Computed values

compound & space group & system & theory & atomic volume [Å³ per atom] & experimental value \\
\hline
La$_2$SbTe & R$\bar{3}$m, No. 166 & - & DFT-HSE06 & 34.3 & - \\
ZrSc & Pmma & 1 + 1 superlattice & TPSS & 23.2 & - \\
AsPTe$_3$ & Cm, No. 8 & - & r2SCAN+D3(BJ) & 28.3 & - \\
NbRuCu$_4$ & F$\bar{4}$3m, No. 216 & - & DFT-HSE06 & 12.7 & - \\
MgZr3N & Pmmm & -2.4% uniaxial strain along [100] & PET-OMAD-S (machine-learned potential) & 18.2 & - \\
Fr$_6$Se$_2$IBr & P$\bar{6}$m2, No. 187 & - & DFT-HSE06 & 61.0 & - \\
Ti$_3$Ag & Pm$\bar{3}$n, No. 223 & - & OFR2 & 16.4 & Ti3Ag (P4/mmm): volume = 17.31 Å³/atom (diffraction) \\
RbMg$_4$Sb$_3$ & P4/mmm, No. 123 & under 4 GPa pressure & vdW-DF2 & 29.1 & - \\
3R-tungsten disulfide & R3m, No. 160 & - & PET-OMAD-S+D3(BJ) (machine-learned potential) & 16.5 & volume = 17.74 Å³/atom (diffraction) \\
zincblende beryllium oxide & - & - & DFT-HSE06 & 6.8 & BeO (P63mc): volume = 6.90 Å³/atom (diffraction) \\
Ba2Sr2As2O & I4/mmm & - & DFT-r2SCAN & 29.8 & - \\
LiRbS & P4$_2$/mmc, No. 131 & - & PET-OMAD-S (machine-learned potential) & 29.3 & LiRbS (P4/nmm): volume = 23.67 Å³/atom (diffraction) \\